Simulation summary

Hf₂ZrS₄Se₂, free-standing 2D crystal, +3.2% uniaxial strain along a shortest lattice vector by HSE06@PBE → computed min. direct gap 2.238 eV
LaScO₃ [P3m1] by DFT-PBEsol → computed min. direct gap 3.776 eV; vs measured: LaScO3 (Pnma): band gap = 6.0 eV (onset of optical conductivity)
Sc₂InAlN₄ [P2/m], +1.8% shear strain between [100] and [010] by DFT-PBEsol → computed min. direct gap 1.431 eV
Al₄P₃As [Amm2] by PW91 → computed min. direct gap 1.485 eV
h-BN [P6₃/mmc], +3% uniaxial strain along [0001] by GLLB-SC → computed min. direct gap 6.587 eV; vs measured: BN (hexagonal (layered), P63/mmc): smallest direct gap = 6.42 eV (film, 300 K, photocurrent excitation spectroscopy)
MoSSe [P-3m1], +1.5% uniaxial strain along [0001] by GW (G₀W₀@LDA) (remark: doubtful) → computed min. direct gap 2.022 eV
Cd₃Pb₅O₈ [Imm2] by DFT-r2SCAN → computed min. direct gap 1.698 eV
defect chalcopyrite CdGa2Se4 [I-4], -3% biaxial strain in the (001) plane by DFT-r2SCAN → computed min. direct gap 1.910 eV; vs measured: unstrained CdGa2Se4 (I-4): smallest direct gap = 2.5 eV (direct, photoconductivity)
Ca₂ScNbO₆ [P4/mmm] by r2SCAN+rVV10 → computed min. direct gap 1.704 eV
NaBiHf₂O₆ [P4mm] by HSE06@PBE → computed min. direct gap 4.301 eV
AuSbO2 [P4mm] by HSE06+SOC (remark: doubtful: the step to a band edge, which was taken from another method's bands, may not hold here) → computed min. direct gap 1.169 eV
Pb2ZrTiO6 [Pmm2], +2.4% biaxial strain in the (001) plane by DFT-PBEsol → computed min. direct gap 2.199 eV
K2PtC2 [P-3m1], +3% uniaxial strain along [11-20] by GW (G₀W₀@PBE) → computed min. direct gap 1.565 eV
SnSi5Ge6 [Pm], +1.6% uniaxial strain along [100] by DFT (LDA) → computed min. direct gap 0.294 eV
cubic BaTiO3 [Pm-3m] by DFT-HSE06 → computed min. direct gap 3.266 eV; vs measured: band gap = 3.41 eV (thermal gap from high-temperature equilibrium conductivity (above 600 C), conductivity minimum vs PO2)
Ca₂TiSiO₆ [P4/mmm], +1% uniaxial strain along [110] by DFT-HSE06 → computed min. direct gap 3.979 eV
GaAlSb₂ [R3m], -3% biaxial strain in the (0001) plane by GLLB-SC → computed min. direct gap 1.124 eV
HfSnO₄ [P-4m2], at 20 GPa by GW (G₀W₀@PBEsol) → computed min. direct gap 3.978 eV
TaNbO5 [Pmc21], +2.4% biaxial strain in the (010) plane by HSE06@PBE → computed min. direct gap 4.510 eV
InAl₃O₆ [Cm], +2.4% biaxial strain in the (010) plane by HSE06@PBE → computed min. direct gap 4.890 eV
Li2PdO2 [Immm], -0.75% uniaxial strain along [010] by GW (G₀W₀@PBEsol) → computed min. direct gap 3.424 eV
NaKTaNbO₆ [R3] by PBE0 → computed min. direct gap 4.405 eV
GeSi₂N₄ [P2₁/m], +1.6% uniaxial strain along [010] by GFN1-xTB (tight binding) → computed min. direct gap 3.869 eV
W₂SeTe₃ [Imm2] by rev-vdW-DF2 → computed min. direct gap 0.913 eV